Simulation summary

At the DD-RSH-CAM level, bismuthinite (Bi2S3) (Pnma) (+2.4% shear strain between [010] and [100]) shows a calculated E_g (direct) of 2.159 eV. Measurements on Bi2S3 (Pnma) find a smallest direct gap of 1.7 eV (electrodeposited film). At the HSE06 level, SrBi2S6 (P-31m) (+2% uniaxial strain along [1-100]) shows a calculated E_g (direct) of 0.794 eV, a strain energy of 1.018 meV per atom and a uniaxial tensile stress (negative in compression) of 0.558 GPa. At the DD-RSH-CAM level, ScZnAlO4 (R3m) shows a calculated E_g (direct) of 6.643 eV. According to r²SCAN+D3(BJ)-ATM, monoclinic ZrSe2I2 (C2/m) (biaxially strained by +2% in the (001) plane, cell otherwise fixed) has a calculated E_g (direct) of 1.458 eV. At the HSE06 level, tetragonal ordered RbCl0.5Br0.5 (P4/mmm) (cell parameters taken from Cs2ClBr) shows a calculated E_g (direct) of 5.279 eV. According to rVV10, tetragonal MgSnO2 (I4mm) (ε_biax = -0.5% in the (100) plane) has a calculated E_g (direct) of 1.946 eV. According to HSE06, tetragonal LiCd2AlSe4 (I-4) has a calculated E_g (direct) of 2.652 eV. At the LDA level, rhombohedral SrCO3 (R3m) (-1.5% uniaxial deformation along [0001]) shows a calculated E_g (direct) of 4.698 eV. According to MS1, monoclinic Ti2Pt2S6TeSe (Cm) has a calculated E_g (direct) of 0.791 eV. According to HSE06, rhombohedral Ca2CdTeO6 (R3) has a calculated E_g (direct) of 3.886 eV. In the lab, Ca2CdTeO6 (P21/c) shows a band gap of 3.9 eV (powder, diffuse reflectance). At the HSE06 level, rhombohedral Pb2Zn3Se3Te2 (R3m) (cell parameters taken from Cd2Zn3Se3Te2) shows a calculated E_g (direct) of 1.409 eV. At the HSE06+D3(BJ) level, monoclinic S (C2/m) shows a calculated E_g (direct) of 1.903 eV. According to HSE06, tetragonal B2PN (I-42d) has a calculated E_g (direct) of 3.356 eV. According to DD-r²SCANH, WAlO4 (C2/m) (+1% biaxial strain in the (010) plane) has a calculated E_g (direct) of 2.894 eV. At the r²SCAN level, rhombohedral Hg2Zn3Se4Te (R3m) shows a calculated E_g (direct) of 0.181 eV. At the TM level, KY2BiO6 (R3) (at 8 GPa) shows a calculated E_g (direct) of 1.856 eV. At the HSE12s level, trigonal HfSSe (P3m1) (ε_biax = -2% in the (0001) plane) shows a calculated E_g (direct) of 1.742 eV. According to r²SCAN, orthorhombic Ba2PbF6 (Immm) (ε_biax = +0.8% in the (010) plane) has a calculated E_g (direct) of 5.724 eV. At the PBEsol level, rhombohedral Cs3WO3F3 (R3) shows a calculated E_g (direct) of 4.598 eV. According to PBE0, GaAl2As3 (I-4m2) (remark: doubtful: the k-mesh, or the interpolation on it, may be too coarse) has a calculated E_g (direct) of 2.698 eV. At the r²SCAN+rVV10 level, trigonal Lu5YO9 (P3m1) shows a calculated E_g (direct) of 4.605 eV. According to optB88-vdW, monoclinic Pb6STe5 (C2/m) has a calculated E_g (direct) of 0.823 eV. At the WC+SOC level, tetragonal CsCaAs (P4/nmm) shows a calculated E_g (direct) of 1.510 eV. According to r²SCAN, Cd5SeTe4 (R3m) has a calculated E_g (direct) of 0.835 eV. In the lab, Cd5SeTe4 (alloy, F-43m) shows a band gap of 1.43 eV (photoluminescence).